| crystal | space group | system | experimental value | functional | result |
|---|---|---|---|---|---|
| yttrium indium oxide | R32 | - | - | PBEsol | unit cell dimension a 5.610 Å; unit-cell parameter c 14.98 Å; density 6.143 g/cm³; ⟨d$_{NN}$⟩ 2.177 Å; mean In–neighbor distance (6 nearest neighbors) 2.215 Å |
| CsCl-type rubidium iodide | - | - | RbI (cubic, Fm-3m): density = 3.55 g/cm³ (298 K) | PBEsol | unit cell dimension a 4.352 Å; density 4.278 g/cm³; ⟨d$_{NN}$⟩ 3.769 Å; closest atom–atom distance 3.769 Å |
| ordered Sn$_{0.2}$Si$_{0.8}$C | R3m | Sb$_\text{Si}$ defect (site 2 of 4), 1 in 12 | - | PBE | unit cell dimension a 3.240 Å; unit-cell parameter c 39.66 Å; mean dopant–neighbour distance over the 4 closest atoms 2.181 Å; relative change in volume per atom 3.221 % |
| ScAlN2 | P-6m2 | - | - | LDA | unit cell dimension a 3.495 Å; unit-cell parameter c 4.303 Å; density 3.646 g/cm³; ⟨d$_{NN}$⟩ 2.018 Å; closest atom–atom distance 2.018 Å |
| ordered PbSe$_{0.5}$Te$_{0.5}$ | P-1 | - | - | r2SCAN | unit cell dimension a 4.494 Å; b-axis lattice constant 7.765 Å; unit-cell parameter c 7.793 Å; density 8.037 g/cm³; ⟨d$_{NN}$⟩ 3.143 Å; closest atom–atom distance 3.112 Å |
| ordered SnS$_{0.75}$Se$_{1.25}$ | P1 | P$_\text{S}$ defect (site 3 of 3), 1 in 6 | - | PBE+D3(BJ) | unit cell dimension a 3.811 Å; b-axis lattice constant 6.605 Å; unit-cell parameter c 11.92 Å; mean dopant–neighbour distance over the 3 closest atoms 2.604 Å; relative change in volume per atom -2.821 % |
| chalcopyrite copper indium sulfide | - | - | a = 5.528, c = 11.08 Å (chalcopyrite, 298 K), density = 4.8 g/cm³ (roquesite) | PBE | unit cell dimension a 5.580 Å; unit-cell parameter c 11.24 Å; density 4.603 g/cm³; ⟨d$_{NN}$⟩ 2.380 Å; closest atom–atom distance 2.335 Å |
| NiCoMn$_2$Sb$_2$ | R3m | Bi$_\text{Sb}$ defect (next to 3 Co and 1 Ni), 1 in 8 | - | PBEsol | unit cell dimension a 4.087 Å; unit-cell parameter c 20.10 Å; mean dopant–neighbour distance over the 4 closest atoms 2.561 Å; relative change in volume per atom 1.086 % |
| BiSbSTe2 | Cm | - | - | PBE+D3(BJ) | unit cell dimension a 7.264 Å; b-axis lattice constant 4.195 Å; unit-cell parameter c 9.976 Å; density 6.959 g/cm³; ⟨d$_{NN}$⟩ 2.964 Å; mean S–neighbor distance (6 nearest neighbors) 2.945 Å |
| Ti$_4$C$_3$N | R-3m | - | - | PBE | unit cell dimension a 3.050 Å; unit-cell parameter c 29.86 Å |
| Fe2CoNi | Pmma | - | - | PBEsol | unit cell dimension a 4.958 Å; b-axis lattice constant 3.487 Å; unit-cell parameter c 9.932 Å; density 8.872 g/cm³; ⟨d$_{NN}$⟩ 2.466 Å; mean Ni–neighbor distance (12 nearest neighbors) 2.476 Å |
| AgBaAs | P6$_3$/mmc | Si$_\text{As}$ defect, 1 in 8 | - | r2SCAN | unit cell dimension a 4.597 Å; unit-cell parameter c 9.146 Å; mean dopant–neighbour distance over the 3 closest atoms 2.543 Å; relative change in volume per atom 0.371 % |
| rhombohedral antimony telluride | - | Bi$_\text{Te}$ defect (3-fold site), under +3% of biaxial strain in the (0001) plane, 4.76% Bi | - | PBE+D3(BJ) | unit cell dimension a 4.402 Å; unit-cell parameter c 29.11 Å; mean dopant–neighbour distance over the 3 closest atoms 3.081 Å; relative change in volume per atom 0.736 % |
| RuNiAgAl2 | I4mm | In substituting for Ag, 1 in 5 | - | PBEsol | unit cell dimension a 3.000 Å; unit-cell parameter c 15.12 Å; mean dopant–neighbour distance over the 14 closest atoms 2.870 Å; relative change in volume per atom 1.318 % |
| 1T-vanadium disulfide | P-3m1 | Te$_\text{S}$ defect, 1 in 18 | - | r²SCAN+D3(BJ) | unit cell dimension a 3.202 Å; unit-cell parameter c 5.874 Å; mean dopant–neighbour distance over the 3 closest atoms 2.697 Å; relative change in volume per atom 3.005 % |
| CuAu I | - | - | a = 2.8, c = 3.67 Å (X-ray diffraction) | PBE | unit cell dimension a 2.858 Å; unit-cell parameter c 3.670 Å |
| SnSSe | P3m1 | In$_\text{Sn}$ defect (site 5 of 5), 20% In | - | r²SCAN+D3(BJ) | unit cell dimension a 3.725 Å; unit-cell parameter c 30.56 Å; mean dopant–neighbour distance over the 6 closest atoms 2.724 Å; relative change in volume per atom -0.465 % |
| wurtzite InN | P63mc | - | a = 3.538, c = 5.703 Å (wurtzite) | LDA | unit cell dimension a 3.503 Å; unit-cell parameter c 5.664 Å |
| hexagonal WC | P-6m2 | under -1.5% of biaxial strain in the (0001) plane | unstrained WC (hexagonal, P-6m2): a = 2.9, c = 2.83 Å | PBEsol | unit cell dimension a 2.858 Å; unit-cell parameter c 2.847 Å |
| ordered Cd$_{0.5}$Zn$_{0.5}$C$_2$N$_2$S$_2$ | I-4 | - | a = 11.135, c = 4.376 Å (X-ray diffraction) | PBEsol | unit cell dimension a 11.03 Å; unit-cell parameter c 4.681 Å |
| Al$_2$CaGe$_2$ | P-3m1 | Ga$_\text{Al}$ defect, 1 in 12 | - | PBE | unit cell dimension a 4.219 Å; unit-cell parameter c 7.165 Å; mean dopant–neighbour distance over the 4 closest atoms 2.602 Å; relative change in volume per atom 0.181 % |
| ordered Ge$_{0.25}$Si$_{0.75}$O$_2$ | Cmmm | Al$_\text{Si}$ defect (site 2 of 2), 1 in 6 | - | PBE | unit cell dimension a 6.104 Å; b-axis lattice constant 6.098 Å; unit-cell parameter c 5.544 Å; mean dopant–neighbour distance over the 6 closest atoms 1.886 Å; relative change in volume per atom 1.778 % |
| palladium thiophosphate | P-3m1 | - | a = 6.836, c = 7.239 Å (trigonal, single crystal) | r²SCAN+D3(BJ) | unit cell dimension a 6.870 Å; unit-cell parameter c 7.224 Å |
| WMo3N4 | Cm | Zr substituting for W (site 1 of 2), 1 in 4 | - | r2SCAN | unit cell dimension a 10.04 Å; b-axis lattice constant 5.757 Å; unit-cell parameter c 5.651 Å; mean dopant–neighbour distance over the 6 closest atoms 2.243 Å; relative change in volume per atom 1.185 % |